Calculated properties

Calculations on CuCoTa in Cmcm with PBEsol yield a length of lattice vector a of 4.704 Å, a lattice constant b of 8.291 Å, a unit-cell edge length c of 7.829 Å, a ρ_calc of 13.20 g cm⁻³, a mean nearest-neighbour (NN) spacing of 2.486 Å and a shortest Cu nearest-neighbour distance of 2.325 Å.

Calculations on Ta in Im-3m with r2SCAN yield a bulk modulus B of 200 GPa. Measurements on Ta (Im-3m) find a bulk modulus of 194 GPa (isothermal, pressure derivative fixed from ultrasonics, diamond anvil cell XRD).

With PBEsol, we obtain for CrP in P6₃/mmc a ρ_calc of 5.800 g cm⁻³, a mean nearest-neighbour (NN) spacing of 2.299 Å, a length of lattice vector a of 3.037 Å, a unit-cell edge length c of 5.949 Å and a mean P-site bond distance (CN = 6) of 2.299 Å. In the lab, CrP (Pnma) shows a density of 5.49 g/cm³ (theoretical density).

With PBEsol, we obtain for Zn₃NCl₃ in Pm-3m a heat of formation of -0.35 eV atom⁻¹.

Calculations on SnHfPb₂O₆ in P4/mmm with LDA yield a cell volume per atom of 13.3 Å³ per atom.

With GLLB-SC, we obtain for ZrO₂ in P4₂/nmc a theoretical Eg (direct) of 7.310 eV. In the lab, ZrO2 (tetragonal, P42/nmc) shows a smallest direct gap of 5.87 eV (film, nanostructure, 5 nm layers in Al2O3 nanolaminate, Al2O3 absorption subtracted, optical transmission and reflection).

With PBE, we obtain for AgCuIn in R3m a ⟨vF⟩ of 10.81 10⁵ m/s.

Calculations on Y₂GeTiO₆ in R32 with PBEsol yield a heat of formation of -2.69 eV atom⁻¹.

With PBE+U, we obtain for Al₃Hg₆Eu₂ in R-3c a length of lattice vector a of 9.000 Å and a unit-cell edge length c of 22.64 Å.

With PBE, we obtain for Ti3C2Ge in P63/mmc (-3% uniaxial strain along [1-100]) a N(E) within ~0.4 eV of EF of 0.313 states/eV per atom.

Calculations on ordered Zr₀.₅Ti₀.₅Si₂ in F222 (+0.8% biaxial strain in the (010) plane) with optB86b-vdW yield a N(E) within ~0.2 eV of EF of 0.363 states/eV per atom, a total energy per atom referenced to zero strain of 2.212 meV per atom and a mean in-plane stress σ∥ (positive = tensile) of 2.960 GPa.

With PBE+D3(BJ), we obtain for Bi₂Sb₂SeTe₅ in Cm a ρ_calc of 7.193 g cm⁻³, a mean nearest-neighbour (NN) spacing of 2.996 Å, a length of lattice vector a of 20.12 Å, a lattice constant b of 4.287 Å, a unit-cell edge length c of 7.432 Å and an angle between the a and c axes of the conventional cell of 96.80 deg.

With PBE+D3(BJ), we obtain for ordered W₀.₂₅Mo₀.₇₅Te₂ in Pm (+1.5% biaxial strain in the (001) plane) a cell volume per atom of 24.5 Å³ per atom.

Calculations on SnMn₂V in Fm-3m with MACE-MPA-0 (machine-learned potential) yield a cell volume per atom of 14.0 Å³ per atom.

With rev-vdW-DF2, we obtain for PMnO₃ in P4mm (remark: not the ground state) a heat of formation of -1.01 eV atom⁻¹.

With PBE, we obtain for PtCr₃AsP in Pmc2₁ a net magnetic moment μ of 0.00 μB per atom.

Calculations on ordered MnSe₀.₅Te₀.₅ in P-6m2 (-3.6% uniaxial strain along [0001], other dimensions held) with AM05 yield a ⟨vF⟩ of 3.013 10⁵ m/s and a max. atomic spin moment ms of 3.640 Bohr magnetons.

Calculations on TiRuO4 in Pmn21 (-2.25% uniaxial strain along [001], other dimensions held) with PBEsol yield a total energy per atom referenced to zero strain of 5.223 meV per atom and an axial stress under uniaxial loading (tensile positive) of -6.772 GPa.

With PBEsol, we obtain for zinc-blende CdS in F-43m (+1.5% biaxial strain in the (111) plane, other dimensions held) a lowest ω_opt(Γ) (< 0 if imaginary) of 221.2 cm⁻¹.

Calculations on TiPd2Hg in Fm-3m with PBEsol yield a bulk modulus B of 169 GPa.

With r2SCAN, we obtain for TiSi₃O₈ in Fmm2 a cell volume per atom of 19.2 Å³ per atom.

Calculations on VTaC2 in P4/mmm with r2SCAN yield a N(E) within ~0.2 eV of EF of 0.489 states/eV per atom, a ⟨vF⟩ of 5.342 10⁵ m/s, a Hill shear modulus of 228.4 GPa, a Hill-averaged Young's modulus of 554.7 GPa, an elastic constant C11 of 623.6 GPa and an elastic constant C12 of 222.8 GPa.

Calculations on CaBaSb₄O₁₂ in P-31m (-0.8% biaxial strain in the (0001) plane) with PBEsol yield a length of lattice vector a of 5.262 Å, a unit-cell edge length c of 10.90 Å, a ρ_calc of 5.442 g cm⁻³, a mean nearest-neighbour (NN) spacing of 2.060 Å, a shortest Sb nearest-neighbour distance of 1.995 Å and a d_max from Sb to its first coordination shell of 2.008 Å.

Calculations on AlInO₃ in R32 with rSCAN yield a theoretical Eg (direct) of 3.264 eV.

With PBE, we obtain for Cs2SnBr6 in Fm-3m (on the lattice of Cs2SnI6) a theoretical band gap Eg of 1.75 eV.

Calculations on NiSe in P4₂/mmc (-1.5% uniaxial strain along [001]) with PBEsol yield a ⟨vF⟩ of 2.398 10⁵ m/s, a total energy per atom referenced to zero strain of 0.849 meV per atom and an axial stress under uniaxial loading (tensile positive) of -1.360 GPa.

With PET-OMat-S (machine-learned potential), we obtain for WV₂CN₂ in Amm2 (+3% biaxial strain in the (001) plane) a total energy per atom referenced to zero strain of 38.40 meV per atom and a mean in-plane stress σ∥ (positive = tensile) of 21.09 GPa.

With PBEsol, we obtain for ordered Zr₀.₅Ti₀.₅Si in Pmc2₁ (-1.2% biaxial strain in the (001) plane) a length of lattice vector a of 3.656 Å, a lattice constant b of 5.077 Å, a unit-cell edge length c of 6.812 Å, a ρ_calc of 5.129 g cm⁻³, a mean nearest-neighbour (NN) spacing of 2.511 Å and a shortest Si nearest-neighbour distance of 2.401 Å.

Calculations on PtSrBaO₄ in I4mm with LAK (remark: doubtful: it includes the strain energy of another functional's geometry) yield a heat of formation of -2.10 eV atom⁻¹.

Calculations on rhombohedral TiBaO₃ with HSEsol yield a theoretical Eg (direct) of 3.909 eV. Measurements on TiBaO3 (tetragonal, P4mm) find a smallest direct gap of 3.05 eV (single crystal, 298 K, from k^2 extrapolation, optical absorption edge).

With PBEsol, we obtain for TiSiO4 in C2 (remark: without LO-TO splitting) an ω_max(Γ) of 1167 cm⁻¹.

With PBE, we obtain for anti-Ruddlesden-Popper Ba₄Sb₂O (-3% uniaxial strain along [110]) a cell volume per atom of 36.2 Å³ per atom. When unstrained Ba4Sb2O (I4/mmm) is measured, the volume is 33.55 Å³/atom (diffraction).